Simulation summary

PBEsol gives RhPd2Ni [Pmm2] an average DOS within approximately ±0.2 eV of the Fermi level of 1.716 states/eV per atom, an avg. Fermi velocity v$_F$ of 2.280 10⁵ m/s, a spin polarisation in the vicinity of the Fermi level of -13.13 % and a largest local magnetic moment (spin contribution) of 0.707 μB. PBE gives InAlB2N4 [Pm] a V/N of 10 Å³/atom. PW91 gives the hafnium zirconium nitride HfZrN$_2$ [P-6m2] (remark: doubtful) an avg. Fermi velocity v$_F$ of 4.620 10⁵ m/s. PET-OMAD-S (machine-learned potential) gives the lead tin selenide Pb$_4$SnSe$_5$ [I4/mmm] (-0.8% uniaxial strain along [001]) an E$_{strain}$ of 0.729 meV/atom and a stress along the uniaxial loading direction (positive for tension) of -1.048 GPa. LAK predicts that the lanthanum scandium oxide LaScO$_3$ [P3m1] has an electron effective mass of 1.03 m_0. PBEsol predicts that TiO$_2$(B) has a calculated band gap of 2.7 eV. When it is measured, the band gap is 3.0 eV (TiO2 (B), n-type). LDA predicts that the copper aluminum telluride CuAlTe$_2$ [Amm2] has a V/N of 24 Å³/atom. rigid-ion Morse (force field) predicts that Li$_2$CaGeO$_4$ [I-42m] has a V/N of 11 Å³/atom. Experiment gives Li2CaGeO4 (I-42m) a volume of 10.89 Å³/atom (diffraction). PBEsol predicts that Na$_2$TeO$_4$ [Fddd] has an electron effective mass of 0.51 m_0. PBEsol predicts that CaCoO2 [P4/mmm] (+2% uniaxial strain along [100]) has a net magnetic moment μ of 0.5 Bohr magnetons per atom. PBE gives the cesium potassium chloride CsKCl$_2$ [R-3m] (at 2 GPa) an elastic constant C$_{33}$ of 30.05 GPa, an elastic constant C$_{44}$ of 16.71 GPa, a Poisson's ratio (Voigt–Reuss–Hill average) of 0.327, an aggregate compressional wave velocity V$_P$ of 3.457 km s⁻¹, a transverse acoustic velocity v$_T$ in polycrystalline form of 1.752 km s⁻¹ and a Debye temperature from elastic constants of 179.2 K. HSE06@PBE gives Ge$_3$Si$_3$N$_8$ [Cc] (+2% biaxial strain in the (100) plane) a calculated band gap of 4.4 eV. PBEsol gives CdSiCS [P3m1] (-1.5% uniaxial strain along [0001]) an electron effective mass of 0.32 m_0. GFN1-xTB (tight binding) gives In$_2$Al$_2$SbAs$_3$ [R3m] a V/N of 25 Å³/atom. GFN1-xTB (tight binding) gives CuPt-ordered InAlP$_2$ [R3m] a V/N of 24 Å³/atom. PBE gives a two-dimensional (2D) nanosheet of gold bromide AuBr (+1% biaxial strain in its plane) an E$_{strain}$ of 0.241 meV/atom and an average in-plane stress σ$_{2D}$ (+ tensile, − compressive) of 0.105 N/m.